Calculated properties

1. Ti2Pd2InBi in I-42d: SevenNet-0+D3(BJ) (machine-learned potential) volume 20.1 Å3/atom
2. A15 Mo3Si in Pm-3n, no. 223: r2SCAN volume 14.6 Å3/atom [experimental value: volume 14.61 Å³/atom (diffraction)]
3. niobium cobalt carbide Nb3CoC4 in Pm-3m, no. 221: HSE06 volume 10.6 Å3/atom
4. Fe-Co-Ni compound FeCo6Ni5 in Immm, no. 71: r2SCAN volume 10.8 Å3/atom
5. Mg-Pt-Pd-Zn compound Mg4Pt2PdZn in C2/m, no. 12: PBEsol volume 15.7 Å3/atom
6. Ca4IrRh2PtSi4 in Pm, no. 6: MACE-MPA-0 (machine-learned potential) volume 20.1 Å3/atom
7. Nb-Au compound NbAu4 in I4/m, no. 87: MACE-MPA-0 (machine-learned potential) volume 17.8 Å3/atom
8. La-Y compound LaY4 in R-3m, no. 166: PBEsol volume 31.5 Å3/atom
9. Mg2Zn3S2O3 in P1, no. 1: MACE-MPA-0+D3(BJ) (machine-learned potential) volume 14.8 Å3/atom
10. cesium bismuth oxide Cs4Bi2O5 in Cm, no. 8: optB88-vdW volume 28.1 Å3/atom
11. K2Sb2SSe3 in P1, no. 1: PBEsol volume 31.2 Å3/atom
12. cadmium mercury zinc selenide Cd2Hg2ZnSe5 in Cm, no. 8: r2SCAN volume 27.8 Å3/atom
13. Co-Ag-Cu compound Co3AgCu2 in P3m1, no. 156: EAM (force field) volume 12.6 Å3/atom
14. V-Rh-Pt compound V2RhPt3 in Pmm2, no. 25: PBEsol volume 14.0 Å3/atom
15. In3Ga3P2Sb4 in C222, no. 21: PBEsol volume 28.3 Å3/atom
16. SrN in C2/m: r2SCAN volume 21.5 Å3/atom
17. Ac2SiI2 in C2/m, no. 12: rev-vdW-DF2 volume 40.6 Å3/atom
18. CsK2Br3 in I4/mmm: r2SCAN volume 41.1 Å3/atom
19. W-Ta-Mo-Al compound W3TaMo2Al2 in Pmm2, no. 25: MS1 volume 15.5 Å3/atom
20. TiSiSb in P4/nmm, no. 129: r2SCAN+D3(BJ)-ATM volume 17.7 Å3/atom
21. chalcopyrite ZnGeP2 in I-42d: LDA volume 19.2 Å3/atom [experimental value: volume 20.05 Å³/atom (diffraction)]
22. In5PAs4 in Imm2, no. 44: PBEsol volume 27.7 Å3/atom
23. Pt-Hg compound PtHg in P4/mmm, no. 123: PBEsol volume 17.2 Å3/atom [experimental value: volume 16.88 Å³/atom (diffraction)]
24. La-Ru-Zn-Cd compound La6Ru6Zn2Cd in Immm, no. 71: PET-OMat-S (machine-learned potential) volume 22.4 Å3/atom
25. Ba2LiAgHfS5 in P-1: PET-OMat-S+D3(BJ) (machine-learned potential) volume 23.3 Å3/atom
26. Cu2GaAsSe4 in I-42m, no. 121: PBEsol volume 22.6 Å3/atom
27. Mn-Co compound MnCo4 in I4/m, no. 87: PBEsol (remark: doubtful) volume 10.3 Å3/atom
28. chalcopyrite CuInSe2 in I-42d, no. 122: LDA volume 23.6 Å3/atom [experimental value: volume 24.29 Å³/atom (diffraction)]
29. La-Y-Co-In compound La3YCo2In2 in Cm, no. 8: PBEsol volume 25.1 Å3/atom
30. silver copper indium selenide AgCuIn2Se4 in I-42m, no. 121: r2SCAN volume 26.2 Å3/atom
31. K2Na2PdPtAs4 in C2/m, no. 12: MACE-MPA-0 (machine-learned potential) volume 25.1 Å3/atom
32. Ca2PdCuP2 in Amm2: PET-OMat-S (machine-learned potential) volume 19.5 Å3/atom